crystal & symmetry & system & measured & method & remark & result \\
\hline
Nb3Se & #223 & - & - & DFT-HSE06 & - & highest zone-centre vibration of the computed cell 293.2 cm⁻¹; Poisson's ratio (Hill average) 0.293; longitudinal speed of sound in a polycrystal 5.763 km/s; transverse speed of sound in a polycrystal 3.116 km/s; elastic Debye temperature 405.7 K \\
Ba2SrIn & #99 & - & - & DFT-r2SCAN & - & resistivity at 300 K 102 μΩ cm \\
Au2SbTe & #38 & - & - & DFT-PBEsol & - & Poisson's ratio (Hill average) 0.351; longitudinal speed of sound in a polycrystal 2.496 km/s; transverse speed of sound in a polycrystal 1.197 km/s; elastic Debye temperature 140.0 K \\
AgZnSbO4 & #82 & - & - & DFT-r2SCAN & - & lowest optical phonon at the zone centre (negative if imaginary) 45.77 cm⁻¹ \\
Cu2NiSiO4 & P2/m & - & - & DFT-HSE06 & - & theoretical band gap 3.0 eV \\
V2Ru3Zn & #123 & - & - & DFT-PBEsol & - & elastic constant C33 352.9 GPa; elastic constant C44 111.2 GPa; Drude plasma energy (mean over directions) 3.488 eV; Drude plasma energy (in the basal plane) 4.153 eV; Drude plasma energy (along c) 1.421 eV; resistivity times mean free path, ρλ (mean over directions) 15.39 10⁻¹⁶ Ω m² \\
B4 ZnO & - & uniaxial [1-100] strain of +1%, laterally clamped & - & PET-OMAD-S+D3(BJ) (machine-learned potential) & - & energy relative to the unstrained cell 0.705 meV/atom; uniaxial stress, positive in tension 1.964 GPa \\
BeHg4Se5 & I-4 & - & - & MACE-MPA-0 (machine-learned potential) & - & lowest optical phonon at the zone centre (negative if imaginary) 23.62 cm⁻¹ \\
wolframite-type MgWO4 & P2/c & +2% biaxial strain in the (001) plane & MgWO4 (P2/c): optical gap = 4.17 eV (at an unstated temperature, by ultraviolet–visible spectroscopy, on a sample made by solid-state reaction) & r²SCANh & - & theoretical smallest direct gap 4.772 eV \\
Hf2Cu & #123 & - & - & DFT-r2SCAN & - & density of states within about 0.2 eV of the Fermi level 1.113 states/eV per atom; Drude plasma energy (mean over directions) 3.510 eV; Drude plasma energy (in the basal plane) 3.587 eV; Drude plasma energy (along c) 3.351 eV; resistivity times mean free path, ρλ (mean over directions) 12.12 10⁻¹⁶ Ω m²; resistivity times mean free path, ρλ (in the basal plane) 11.55 10⁻¹⁶ Ω m² \\
Ta2VRh & P4/mmm & - & - & rSCAN & - & density of states within about 0.2 eV of the Fermi level 0.818 states/eV per atom; mean Fermi velocity 3.473 10⁵ m/s \\
TiRu5 & #189 & - & - & DFT-r2SCAN & - & density of states within about 0.2 eV of the Fermi level 1.204 states/eV per atom; Drude plasma energy (mean over directions) 4.696 eV; Drude plasma energy (in the basal plane) 4.508 eV; Drude plasma energy (along c) 5.051 eV; resistivity times mean free path, ρλ (mean over directions) 7.370 10⁻¹⁶ Ω m²; resistivity times mean free path, ρλ (in the basal plane) 8.131 10⁻¹⁶ Ω m² \\
WCo3AlCu & #139 & - & - & PET-OMat-S (machine-learned potential) & - & volume 12 Å³/atom \\
In5AlN6 & #115 & - & - & DFT-r2SCAN & doubtful & lattice thermal conductivity along the c axis at 300 K 45.19 W/(m K) \\
ZrTi2N3 & #187 & - & - & PET-OMAD-S (machine-learned potential) & - & formation energy -1.8 eV/atom \\
InGa3Sb4 & #25 & - & - & DFT-HSE06 & - & formation energy -0.2 eV/atom \\
KLaGeF6 & #143 & - & - & PET-MAD-S 1.6 (machine-learned potential) & without LO-TO splitting & highest zone-center phonon 450 cm-1 \\
SnGe2SiO8 & C2/m & - & - & DFT-PBEsol & - & formation energy -2.0 eV/atom \\
Mg3ZnCd2Cl6 & #12 & - & - & DFT-HSE06 & - & volume 30 Å³/atom \\
Ti3InC & Cmmm & - & - & DFT-PBEsol & - & electron-phonon coupling constant λ 0.284; electrons' mean free path at 300 K 4.632 nm \\
AuH4WNS4 & I-4 & on the lattice of AgH4WNS4 & - & HSE06+D3(BJ) & - & theoretical smallest direct gap 2.495 eV \\
MnHfBr6 & #148 & using the MnPtBr6 cell parameters & - & HISS & - & largest spin moment on one atom 4.668 μB \\
Be2Zn3Se3TeS & #8 & - & - & DFT-PBEsol & - & lowest optical phonon at the zone centre (negative if imaginary) 63.61 cm⁻¹; mean electronic relative permittivity 7.000; long-wavelength refractive index (mean over directions) 2.646 \\
CrRh4CuGa2 & #123 & - & - & PET-OMat-S (machine-learned potential) & - & volume 14 Å³/atom \\